Computed values

With WC, we obtain for anatase (titanium dioxide) (under an applied pressure of 12 GPa) a computed min. direct gap of 2.490 eV. Experiment gives TiO2 (anatase, I41/amd) at ambient pressure a smallest direct gap of 3.98 eV (experiment quoted from earlier work). With vdW-DF2, we obtain for CdMnTe2 (space group Cm) (+2.25% shear strain between [100] and [010]) a me* of 0.13 m_0. Calculations on ordered YIn₀.₅Ga₁.₅N₃ (space group P31m) (under biaxial strain of -3% in the (0001) plane) with PET-MAD-S 1.6 (machine-learned potential) yield an atomic volume of 13.8 A^3/atom. With HSE06, we obtain for SnPdTh (space group F-43m) a computed min. direct gap of 0.767 eV. With TPSS, we obtain for cubic lead zirconate a formation energy per atom of -2.50 eV/atom. With revTPSS, we obtain for ordered Sn₀.₇₅Ge₀.₂₅O₂ (space group Pmmm) (remark: doubtful: it includes the strain energy of another functional's geometry) an energy per atom referenced to the Immm atomic arrangement of 17.33 meV per atom. Calculations on Ge₂As₂Te₅ (space group P-3m1) with rev-vdW-DF2 yield an atomic volume of 27.6 A^3/atom. With LDA, we obtain for SnAs₂CSe₅ (space group P3m1) (remark: doubtful: the gap is so narrow that the bands may be crossed or inverted) a computed min. direct gap of 0.089 eV. Calculations on ScB₇N₈ (space group P-6m2) with r²SCAN+D3(BJ) yield an atomic volume of 9.8 A^3/atom. With HSE06, we obtain for PbZnSTe (space group R3m) a computed min. direct gap of 0.933 eV. Calculations on ordered GaSe₀.₇₅S₀.₂₅ (space group R3m) (under biaxial strain of +1.6% in the (0001) plane) with BLYP+D3(BJ) yield an atomic volume of 24.4 A^3/atom. Calculations on Ga3P2As (space group Imm2) with PBE yield a formation energy per atom of -0.39 eV/atom.